Crystal, Symmetry, Case, Method, Result, measured
fluorite TiO2, "Fm-3m, #225", -, MACE-MPA-0+D3(BJ) (machine-learned potential), volume 9.2 Å³ per atom, TiO2 (P42/mnm): volume = 10.41 Å³/atom (diffraction)
FeCaF4, "I4/mcm, #140", (001)-plane biaxial strain: +2.4%, DFT (PBEsol), net magnetic moment 0.67 μB per atom, -
V2TiNbO8, "Pm, #6", -, DFT (PBE), mean distance from the Nb site to its 6 nearest neighbours 1.992 Å, -
wurtzite CdTe, P63mc, -, PET-OMat-S (machine-learned potential), lowest optical phonon at the zone centre (negative if imaginary) 28.00 cm⁻¹, -
WGeSi, "I4mm, #107", "(001) biaxial strain, ε∥ = +2%, ε⊥ = 0", PET-OMat-S (machine-learned potential), "energy relative to the unstrained cell 16.00 meV/atom; mean in-plane stress, positive in tension 8.312 GPa", -
NaInS, "P4/mmm, #123", -, DFT (PBE), bulk modulus 22 GPa, -
ordered Ga0.125Al0.875P, "Pm, #6", uniaxial strain ∥ [010]: -1%, DFT (PBEsol), lowest optical phonon at the zone centre (negative if imaginary) 88.41 cm⁻¹; mean electronic relative permittivity 8.650; long-wavelength refractive index (mean over directions) 2.941, -
ordered Sn0.375Si0.625, "P-43m, #215", pressurized to 2 GPa, DFT (PBEsol), hole mass (harmonic mean over directions) 0.185 m_e, -
rock-salt TiN, Fm-3m, "+1.5% biaxial strain in the (001) plane, other dimensions held", PET-OMAD-S (machine-learned potential), lowest optical phonon at the zone centre (negative if imaginary) 493.2 cm⁻¹, -
CoLiCsF4, "P4/mmm, #123", pressurized to 4.5 GPa, r2SCAN meta-GGA, volume 14.6 Å³ per atom, -
Zr2YNaO6, "Amm2, #38", -, DFT (PBE), mean electron effective mass 0.49 electron masses, -
ordered In0.5Sc0.5N, "P4/mmm, #123", -, DFT (PBEsol), bulk modulus 194 GPa, -